Calculated properties

Within WC, orthorhombic B₂Os (space group Pmmn) (at 4 GPa) is found to have a density of states within about 0.2 eV of the Fermi energy of 0.208 states/eV per atom.

Within AM05, RuSi2 (space group Fm-3m) (on the lattice of CoSi2) is found to have a density of states within about 0.2 eV of the Fermi energy of 0.604 states/eV per atom.

Within PBEsol, CsHClF (space group Ima2) (remark: without LO-TO splitting) is found to have a highest optical phonon frequency at Γ of 2365 cm-1.

As measured, ZnGeN2 (Pna21) has a band gap of 3.2 eV. Within PBE0@PBE, ZnGeN2 (space group R-3m) is found to have a calculated smallest direct gap of 2.720 eV.

Within PBE, CN₃Nb₃Ta (space group Pmm2) (+0.5% strain applied along the [001] axis) is found to have a density of states within about 0.2 eV of the Fermi energy of 0.373 states/eV per atom, a strain energy per atom of 0.421 meV/atom and a uniaxial normal stress (compression negative) of 2.221 GPa.

When FLi (Fm-3m) is measured, the band gap is 14.0 eV (approximate value). Within PBEsol, B2 FLi is found to have a calculated smallest direct gap of 8.394 eV.

spinel CdCr2Se4 (space group Fd-3m) was studied in LDA, where its largest atomic spin magnetic moment equals 3.252 μ_B.

CoNi2 (space group P-3m1) was studied in LDA, where its magnetic moment per atom equals 1.02 μB/atom.

GaN₆Sc₂Y₃ (space group P2/m) was studied in PBEsol, where its ΔHf equals -1.53 eV/atom.

A two-dimensional (2D) nanosheet of BiInSb₄Te₉ was studied in PBEsol, where its cell length a equals 4.249 Å, its lattice constant b equals 22.06 Å, its avg. NN distance rNN equals 2.986 Å, its geometric thickness (center to center of the outermost atoms) equals 7.396 Å, its shortest bond length from Sb to its first coordination sphere equals 2.923 Å and its largest Sb–ligand distance in the first coordination shell equals 3.170 Å.

Ge₅Se₂SnTe₄ (space group Cm) (-2% strain applied along the [001] axis) was studied in LDA, where its strain energy per atom equals 4.349 meV/atom and its uniaxial normal stress (compression negative) equals -2.914 GPa.

Within SevenNet-l3i5 (machine-learned potential), orthorhombic perovskite BaO₃Ti (under biaxial strain of +2.4% in the (100) plane, other dimensions fixed) is found to have a lowest optical phonon frequency at Γ (imaginary shown as negative) of 72.63 cm-1.

Within PBE+D3(BJ), I₂Sr (space group Fm3̄m) (under biaxial strain of +3% in the (001) plane, other dimensions fixed) is found to have a directional harmonic mean hole mass ⟨1/mh*⟩⁻¹ of 0.614 m_0, a strain energy per atom of 13.42 meV/atom and a mean in-plane normal stress in the tension-positive convention of 1.631 GPa.

Within PBE+U, Ca₃GdNiO₆ (space group R3̄c) is found to have a ΔHf of -2.84 eV/atom.

When SnCN2H5I3 (Amm2) is measured, a = 6.329, b = 8.955, c = 8.946 Å (340 K, diffraction, on the paper's own axes). Within PBEsol, alpha-SnCN2H5I3 (space group Amm2) is found to have a cell length a of 6.392 Å, a lattice constant b of 8.707 Å, a unit cell dimension c of 8.832 Å, a density ρ of 3.679 g/cm3 and an avg. NN distance rNN of 1.700 Å.

N₆Nb₅Ta (space group P6̄m2) (at 20 GPa) was studied in SevenNet-0 (machine-learned potential), where its mean atomic volume equals 10.3 Å3/atom.

Experimentally, O3Sc2 (cubic, Ia-3) has a band gap of 6.0 eV. Within rSCAN, A-type O₃Sc₂ is found to have a calculated band-gap energy of 3.95 eV.

AlCu₂InO₄ (space group C2/m) was studied in PBE+U, where its calculated band-gap energy equals 0.90 eV.

AlGaNa₂O₄ (space group C2/m) was studied in PBEsol, where its VRH shear modulus G equals 86.57 GPa, its modulus of elasticity (Hill average) equals 213.6 GPa, its ν (Hill average) equals 0.234, its longitudinal wave velocity of the polycrystalline aggregate equals 7.590 km/s and its transverse acoustic velocity vT in polycrystalline form equals 4.475 km/s.

Li₂NbO₆Ta (space group Fm3̄m) was studied in MACE-MPA-0 (machine-learned potential), where its mean atomic volume equals 12.6 Å3/atom.

Within PBEsol, ordered GaSb₀.₅As₀.₅ (space group P3m1) (P3m1-type order, 38% pairs of dissimilar atoms) is found to have a relative energy taking the P3m1 atomic ordering with 25% unlike-species pairs as zero of 1.306 meV/atom.

MoTa (space group Cmmm) was studied in r2SCAN, where its density of states within about 0.2 eV of the Fermi energy equals 0.691 states/eV per atom and its average vF equals 6.817 10⁵ m/s.

AsI3 (space group R-3) was studied in B3PW91, where its calculated smallest direct gap equals 3.343 eV.

NbTi (space group Pmmn) was studied in MACE-MPA-0 (machine-learned potential), where its mean atomic volume equals 17.7 Å3/atom.

Within LDA, Li₈O₆Ti (space group P6₃cm) is found to have a ΔHf of -2.43 eV/atom.

A two-dimensional (2D) nanosheet of Se₂SnZn was studied in SCAN (remark: doubtful), where its E_vac − E_CBM equals 3.97 eV.

Within PBE, YSc2InN4 (space group Cm) (remark: doubtful) is found to have an electron effective mass m* of 0.42 m_0.

Co₅Fe₆Ni (space group Cmmm) (ε_biax = +0.5% in the (001) plane) was studied in EAM (force field), where its strain energy per atom equals 0.208 meV/atom and its mean in-plane normal stress in the tension-positive convention equals 0.587 GPa.

Within PBE, N₃VW₂ (space group R32) is found to have a density of states within about 0.4 eV of the Fermi energy of 0.490 states/eV per atom.

Within r2SCAN, wurtz-stannite CdLi₂S₄Sn (ε_biax = +1.2% in the (001) plane) is found to have a strain energy per atom of 1.578 meV/atom and a mean in-plane normal stress in the tension-positive convention of 0.905 GPa.

Within PBE+U, EuPt2Bi2 (space group P4/nmm) is found to have a cell length a of 4.992 Å and a unit cell dimension c of 10.56 Å.

Within SevenNet-l3i5 (machine-learned potential), ε-H₂Ti is found to have a VRH shear modulus G of 28.38 GPa, a modulus of elasticity (Hill average) of 80.39 GPa, a C11 of 237.6 GPa, a C12 of 136.2 GPa, a C13 of 149.8 GPa and a C33 of 153.0 GPa.